Simulation summary

r2SCAN gives trigonal AlInSrF6 (space group No. 149) a hole mass (harmonic mean over directions) of 1.901 m_e, an elastic constant C11 of 66.28 GPa, an elastic constant C12 of 68.29 GPa, an elastic constant C13 of 20.49 GPa and an elastic constant C33 of 22.61 GPa. HSE06 predicts that rhombohedral Ga4Ca2SrO9 (space group No. 155) has a computed smallest direct gap of 4.200 eV. HSE06+D3 predicts that C14H8Se2 (space group P21/c) has a volume of 11.9 Å³ per atom. Experiment gives it a volume of 12.07 Å³/atom (298 K, diffraction). r2SCAN predicts that rhombohedral AlCuS2 (space group No. 166) has an electron effective mass of 0.39 electron masses. Experimentally, AlCuS2 (I-42d) has an electron mass of 0.12 m_e (single crystal, exciton reflectivity analysis).